DFT (r2SCAN) run on Ge2Sb2Te3S2 (space group Cm) finished: formation energy from the elements = -0.07 eV/atom
PET-OMat-S (machine-learned potential) run on UMn2 (space group Cmcm) (remark: doubtful: it relaxed to a cell whose proportions differ from the given one's by over 8%) finished: volume per atom = 14.2 Å³/atom; vs observed: UMn2 (Fd-3m): volume = 15.36 Å³/atom (diffraction)
DFT-PBEsol run on HfWCSi (space group R3m), at 20 GPa finished: mean Fermi speed = 4.014 10⁵ m/s
DFT (r2SCAN) run on MgCd6ZnS8 (space group P-42m) finished: hole conductivity effective mass (directional harmonic mean) = 0.429 m_0